Simulation summary

- K4Li2Y3H10 (I4/mmm, No. 139): GGA-PBE mean atomic volume 19.3 A^3/atom
- MgAl2H8 (magnesium alanate) (P1, No. 1), NM calculation: vdW-DF-cx mean atomic volume 10.1 A^3/atom
- LaFeC2 (Amm2, No. 38): r2SCAN meta-GGA mean atomic volume 14.3 A^3/atom
- BaCu2S2 (I4/mmm, No. 139): HSEsol mean atomic volume 18.6 A^3/atom [experiment: BaCu2S2 (Pnma): volume 19.67 Å³/atom (diffraction)]
- GeTe (Pnma): r2SCAN+rVV10 mean atomic volume 28.4 A^3/atom [experiment: GeTe (Fm-3m): volume 27.16 Å³/atom (diffraction)]
- TiCrGeC (P6_3mc, No. 186): r2SCAN meta-GGA mean atomic volume 12.6 A^3/atom
- LiScGe (P-62m): GGA-PBE mean atomic volume 17.6 A^3/atom
- Al(N3)3 (R32): r2SCAN meta-GGA mean atomic volume 14.0 A^3/atom
- MgSiO2(OH)2 (P21/c): HSE06+D3 mean atomic volume 6.9 A^3/atom
- bracewellite (chromium oxyhydroxide): GGA-PBE mean atomic volume 8.3 A^3/atom [experiment: CrO(OH) (Pmn21): volume 7.70 Å³/atom (diffraction)]
- Ba3MoTc2O9 (P4/mmm, No. 123): r2SCAN+U mean atomic volume 13.3 A^3/atom
- POBrCl4 (Cm, No. 8): optB86b-vdW mean atomic volume 29.0 A^3/atom
- TlB2F7 (P31): r2SCAN meta-GGA mean atomic volume 14.2 A^3/atom
- sphalerite zinc telluride: r2SCAN meta-GGA mean atomic volume 28.6 A^3/atom [experiment: volume 28.22 Å³/atom (diffraction)]
- Sb2O3 (antimony trioxide) (P6_3, No. 173): GGA-PBE mean atomic volume 28.2 A^3/atom [experiment: Sb2O3 (Fd-3m): volume 17.17 Å³/atom (diffraction)]
- WCl6 (tungsten hexachloride) (R3m, No. 160): r2SCAN+rVV10 mean atomic volume 32.4 A^3/atom [experiment: WCl6 (R-3): volume 25.50 Å³/atom (diffraction)]
- Sr2RuVO6 (Fm-3m, No. 225): r2SCAN meta-GGA mean atomic volume 11.7 A^3/atom
- NaTlS2 (Fdd2, No. 43): r2SCAN meta-GGA mean atomic volume 24.2 A^3/atom
- Sr3Si2As4 (C2/c, No. 15): r2SCAN meta-GGA mean atomic volume 27.1 A^3/atom [experiment: volume 26.78 Å³/atom (diffraction)]
- NaH2SeI (Pmma, No. 51): r2SCAN+rVV10 mean atomic volume 24.6 A^3/atom
- InAlF4 (P6_222, No. 180): GGA-PBE mean atomic volume 25.0 A^3/atom
- Na3Sn2C16 (C2/m): r2SCAN+rVV10 mean atomic volume 13.6 A^3/atom
- ZrTaOs2Si2 (Pmn2_1, No. 31): r2SCAN meta-GGA mean atomic volume 15.4 A^3/atom
- Ti3Ta3Se8 (P-6, No. 174): r2SCAN+rVV10 mean atomic volume 21.2 A^3/atom